NbPbSn2Ti2Zr3 (Amm2) by HSE03+SOC → calculated E_g 0.00 eV
AlGaO2 (R-3m) by HSE06 hybrid DFT → calculated HOMO-LUMO energy gap ΔE_HL 0.075 eV
As2Ca2CdZn (P2/m) by r2SCAN0 → calculated E_g 1.79 eV
Cu2ZnCl4 (I-42m), (101) surface, 9.5 Å film by SOGGA (remark: doubtful: it includes the strain energy of another functional's geometry) → surface energy 0.09 J m-2
In4Pd5Pt4 (P-1), neutral missing Pd atom (VPd) (site 3 of 3), cell size N_atoms = 26 by r2SCAN meta-GGA → electronic DOS in a window of about ±0.4 eV centered on the Fermi energy 0.408 states/eV per atom
CsCl-type CoSi by WC → electronic DOS in a window of about ±0.4 eV centered on the Fermi energy 0.681 states/eV per atom, spin polarisation near the Fermi level -36.91 %, largest local magnetic moment (spin contribution) 0.477 μB
AgLa2Ni4P3 (P-4m2) by optB88-vdW → electronic DOS in a window of about ±0.4 eV centered on the Fermi energy 0.564 states/eV per atom
Br2Cl4PtTl2 (I4/mmm), (101) slab, film 11.4 angstroms in thickness by HISS → calculated smallest direct gap 3.347 eV
C6Hf5Ta (C2/m) by HSEsol → calculated E_g 0.00 eV
MnPd8V2, thin film exposing the (100) face, ~13 Å thick, indexed on the ordered crystal's axes, outermost Pd replaced by Au by HSE06 hybrid DFT (remark: doubtful) → work function 4.06 eV
GaMgRu (I4mm), (110) slab, film 9.0 angstroms in thickness by r2SCAN meta-GGA → electronic DOS in a window of about ±0.2 eV centered on the Fermi energy 0.594 states/eV per atom
Cl2CuO2Sr2 (I4/mmm) by BEEF-vdW → electronic DOS in a window of about ±0.4 eV centered on the Fermi energy 0.132 states/eV per atom
O4SnV (I41md), (110) slab, film 13.9 angstroms in thickness by r2SCAN meta-GGA → nearest-neighbor distance averaged over all atoms 1.902 Å, z_max − z_min of the slab's atomic positions 13.46 Å, shortest nearest-neighbor distance 1.735 Å
orthorhombic BeSiN2 (Pna21), (010) surface, 11.5 Å film by r2SCAN meta-GGA → E_vac − E_CBM 2.70 eV
Hg3Se2Te (Cc) by DFT (PBEsol) → calculated E_g 0.00 eV
MoSi2 (Pnma), (001) surface, 12.5 Å film by HSE06 hybrid DFT → work function 3.72 eV [lab value: MoSi2 (I4/mmm): work function 4.73 eV]
O3SrV (P21/m) by PET-OMat-S+D3(BJ) (machine-learned potential) → average volume per atom 15.4 Å3/atom [lab value: O3SrV (Pm-3m): volume 11.32 Å³/atom (diffraction)]
Ba2PtAuAl4 (Amm2), (010) surface, 6.4 Å film by r2SCAN meta-GGA → nearest-neighbor distance averaged over all atoms 2.663 Å, z_max − z_min of the slab's atomic positions 5.509 Å, shortest nearest-neighbor distance 2.405 Å
Pb7S5SeTe (Imm2), neutral missing Pb atom (VPb) (site 2 of 7), 28-atom host supercell, chemical potentials taken from the elemental phases by HSE06 hybrid DFT (remark: doubtful: it includes the strain energy of another functional's geometry) → E_form 2.45 eV
Au2InY2 (P4/mbm), neutral missing Y atom (VY), 30-atom host supercell, chemical potentials taken from the elemental phases by HSE06 hybrid DFT (remark: doubtful: it includes the strain energy of another functional's geometry) → E_form 3.28 eV
Ge3Hf5 (P63/mcm), substitutional Mg on the Hf site (MgHf) (15-fold site), site fraction 1/20 by r2SCAN+SOC → electronic DOS in a window of about ±0.4 eV centered on the Fermi energy 0.465 states/eV per atom
Cd3Mg2S2Se3 (Cm) by HSE06 hybrid DFT → shortest nearest-neighbor distance 2.457 Å
Ba5Bi2O2 (P4/mmm), substitutional Sn on the Bi site (SnBi) (12-fold site), site fraction 1/8 by r2SCAN+D3(BJ) (remark: doubtful) → total magnetization of the cell 0.500 μB, largest local magnetic moment (spin contribution) 0.248 μB
Mo2S8VZr (Imm2), substitutional In on the Mo site (In_Mo), site fraction 1/4 by r2SCAN meta-GGA → electronic DOS in a window of about ±0.4 eV centered on the Fermi energy 0.433 states/eV per atom, spin polarisation near the Fermi level 28.82 %, total magnetization of the cell 2.054 μB, largest local magnetic moment (spin contribution) 1.075 μB
Ni5Pt (P4/mmm) by r2SCAN meta-GGA → electronic DOS in a window of about ±0.2 eV centered on the Fermi energy 1.286 states/eV per atom, spin polarisation near the Fermi level -75.17 %, largest local magnetic moment (spin contribution) 0.812 μB
Mo5V2 (C2/m), (001) slab, film 13.6 angstroms in thickness by PET-OMAD-S (machine-learned potential) → surface energy 3.42 J m-2
FeNi5 (P4/mmm), (110) slab, film 6.9 angstroms in thickness by r2SCAN meta-GGA → magnetization M 1.15 μB/atom
Fe13Co2Pt (P4/mmm) by DFT (PBEsol) → C13 164.7 GPa, C33 285.4 GPa, C44 132.4 GPa, largest local magnetic moment (spin contribution) 2.607 μB, ν_VRH 0.298
Al2Au2Zr (P4/nmm) by DFT (PBEsol) → electronic DOS in a window of about ±0.2 eV centered on the Fermi energy 0.453 states/eV per atom, modulus of rigidity (Hill average) 38.05 GPa, VRH Young's modulus 104.5 GPa, C11 159.6 GPa, C12 121.2 GPa, C13 123.8 GPa
PtSSe3Sn (P3m1) by optB88-vdW → electronic DOS in a window of about ±0.4 eV centered on the Fermi energy 0.113 states/eV per atom
Ca3O6U (R-3), neutral missing U atom (VU) (site 1 of 2), cell size N_atoms = 40 by PBEsol+U+D4 → calculated largest eigenvalue gap in the neighborhood of the Fermi level 2.177 eV, calculated HOMO-LUMO energy gap ΔE_HL 0.898 eV
AuCuRhZn (F-43m), (110) slab, film 4.3 angstroms in thickness by HSE12s → work function 4.71 eV